Formula; Space group; Method; Remark; Energy of formation [eV/atom]; expt.
AlGaLa2O6; P4/mbm; PBE+D3(BJ); doubtful: it includes the strain energy of another functional's geometry; -3.1; -
rock-salt tin arsenide; Fm-3m; GGA-PBE; -; -0.1; -
GeHf3O8; P2/m; GGA-PBE; -; -3.0; -
Sn2Si3C5; R3m; MACE-MPA-0 (machine-learned potential); -; 0.3; -
BaCaV2O6; P-6m2; GGA-PBE; -; -2.5; -
lead selenide; Cmcm; rev-vdW-DF2; -; -0.5; PbSe (Fm-3m): formation enthalpy = -102.9 kJ/mol (298 K)
B2NP; Ima2; GGA-PBE; -; -0.3; -
CaBSiN; P4/nmm; vdW-DF-cx; doubtful: it includes the strain energy of another functional's geometry; -0.7; -
Ti3HfO8; Pm; GGA-PBE; -; -3.1; -
Ga2Mg3O5Cl2; I4/mmm; LDA; -; -2.2; -
HfMoN2; Pmmn; GGA-PBEsol; -; -1.2; -
As2Sb2S3Te3; Cm; GGA-PBEsol; -; -0.1; -
Ga3Co; P42/mnm; MS2; doubtful: it includes the strain energy of another functional's geometry; -0.3; formation enthalpy = -117.6 kJ/mol (powder, 298 K, direct synthesis calorimetry)
Zn5CdSb4; P-42m; GGA-PBEsol; -; 0.2; -
PbTiBa2O6; P4/mmm; r²SCAN; -; -2.6; -
SnZn5; R32; PET-OMAD-S (machine-learned potential); -; 0.1; -